Q: What does r2SCANh give for chalcostibite CuS$_{2}$Sb (space group Pnma)?
A: The unit cell dimension a is 6.067 angstrom, the unit-cell parameter b is 3.789 angstrom and the lattice parameter c is 14.606 angstrom.
When it is measured, a = 6.021, b = 3.802, c = 14.501 Å (orthorhombic chalcostibite, powder XRD, on the paper's own axes).